Calculated properties

| Formula | Space group | System | experiment | Method | Remark | Result |
|---|---|---|---|---|---|---|
| Sn2V | P6_422 | in the NbSn2 lattice | - | vdW-DF-cx | - | magnetic moment 0.22 μB/atom |
| AlMo4Ti5 | P4/mmm | - | - | DFT (PBEsol) | - | density of states within about 0.2 eV of the Fermi level 1.292 states/eV per atom |
| C14H8Fe2N6O4S4 | P-1 | - | - | DFT (LDA) | - | largest spin moment on one atom 1.647 μB |
| Al4Ga4P5As3 | P3m1 | - | - | DFT (PBEsol) | - | hole mass (harmonic mean over directions) 0.279 m_e |
| Mg2Pb2SbPAs2 | P1 | - | - | DFT (r2SCAN) | - | formation energy -0.21 eV/atom |
| Hf6Co4Cu5Au | Amm2 | - | - | DFT (LDA) | - | density of states within about 0.4 eV of the Fermi level 0.710 states/eV per atom |
| lithium niobite (LiNbO2) | P6_3/mmc | -1.2% [11-20] uniaxial strain | unstrained LiNbO2 (P63/mmc): volume 9.66 Å³/atom (diffraction) | DFT (PBEsol) | - | volume 9.3 Å³/atom |
| carbon ditelluride (CTe2) | Pnma | - | - | mTASK | - | theoretical band gap 1.42 eV |
| AgTi2 | I4/mmm | -0.75% [001] uniaxial strain | - | r2SCAN+D3(BJ) | - | density of states within about 0.2 eV of the Fermi level 0.553 states/eV per atom; mean Fermi velocity 3.848 10⁵ m/s; energy relative to the unstrained cell 0.001 meV/atom; uniaxial stress, positive in tension -0.405 GPa |
| NpSbSe | P4/nmm | - | - | PET-OMat-S (machine-learned potential) | without LO-TO splitting | highest zone-center phonon 148 cm-1 |
| SnHf3Cd4O12 | P-1 | -1.5% [001] uniaxial strain | - | DFT (r2SCAN) | - | lattice constant a 5.515 Å; lattice constant b 5.674 Å; lattice constant c 7.829 Å; density 8.783 g/cm³; mean distance to the nearest neighbour 2.107 Å; shortest distance from O to its first shell of neighbours 2.062 Å |
| K2SBr3Cl3 | Fmm2 | - | - | DFT (PBEsol) | - | electron effective mass 0.38 m_e |
| cadmium orthogermanate (Cd2GeO4) | Pbam | - | - | MN12-SX | - | theoretical smallest direct gap 2.191 eV |
| niobium disulphide (NbS2) | - | two-dimensional structure | - | rVV10 | - | work function 5.46 eV |
| PtNiW2 | Pmmm | - | - | DFT (PBEsol) | - | bulk modulus 304 GPa |
| Ruddlesden-Popper Ba2ZrO4 | I4/mmm | - | volume 17.16 Å³/atom (diffraction) | rigid-ion Morse (force field) | - | volume 17.0 Å³/atom |
| AlGa6BN4As4 | P1 | - | - | DFT (LDA) | doubtful: it includes the strain energy of another functional's geometry | formation energy -0.39 eV/atom |
| Ta7CaO9 | P4/mmm | in the BaTa7O9 lattice | - | hybrid DFT (HSE06) | - | density of states within about 0.4 eV of the Fermi level 0.144 states/eV per atom |
| C7H7IO4 | P-1 | - | - | r2SCAN+D4 | doubtful | hole mass (harmonic mean over directions) 2.324 m_e |
| WSnS2Se2 | P-3m1 | - | - | hybrid DFT (HSE06) | - | density of states within about 0.2 eV of the Fermi level 0.210 states/eV per atom |
| neptunium disilicide (NpSi2) | C2/c | +1.2% [010] uniaxial strain | - | DFT (LDA) | - | theoretical band gap 0.00 eV |
| HgCdMg2Se4 | I-42m | - | - | HSEsol | - | volume 26.9 Å³/atom |
| Bi6AgCo | R-3 | - | - | PET-OMat-S (machine-learned potential) | - | shear modulus (Hill average) 7.18 GPa; Young's modulus (Hill average) 20.59 GPa; elastic constant C11 67.75 GPa; elastic constant C12 55.42 GPa; elastic constant C13 42.93 GPa; elastic constant C33 56.34 GPa |
| IrMnMoGe | F-43m | +1% [001] uniaxial strain | - | PBEsol+DMFT | - | largest lasting moment of a d shell in the paramagnet 2.742 μB; largest instantaneous moment of a d shell 3.069 μB |
| Zn6PdTi | C2/m | in the TiPdAu6 lattice | - | MS-B86bl | - | theoretical band gap 0.00 eV |
| Sn2BiAuCu | P3m1 | - | - | hybrid DFT (HSE06) | without LO-TO splitting | highest zone-center phonon 173 cm-1 |
| Cu3Co4 | R-3m | - | - | EAM (force field) | without LO-TO splitting | highest zone-center phonon 298 cm-1 |
| Ta2Li2SeO3 | P3m1 | - | - | MACE-MPA-0 (machine-learned potential) | - | volume 11.8 Å³/atom |
| Al3Ga4SbAs6 | R3m | - | - | r2SCAN0 | - | theoretical smallest direct gap 1.538 eV |
| MoF6 | Pnma | +1.5% uniaxial strain along [001], other dimensions held | - | rev-vdW-DF2 | - | theoretical band gap 4.01 eV |
| ordered GeS0.5Se0.5 | Pmn2_1 | under biaxial strain of -0.8% in the (010) plane | unstrained GeS0.5Se0.5 (alloy, Pnma): smallest direct gap 1.38 eV (polarised absorption and photoreflectance) | GW (G0W0@PBE) | - | theoretical smallest direct gap 1.303 eV |
| tantalum phosphide (TaP) | Fm-3m | - | - | DFT (PBEsol) | - | formation energy -0.48 eV/atom |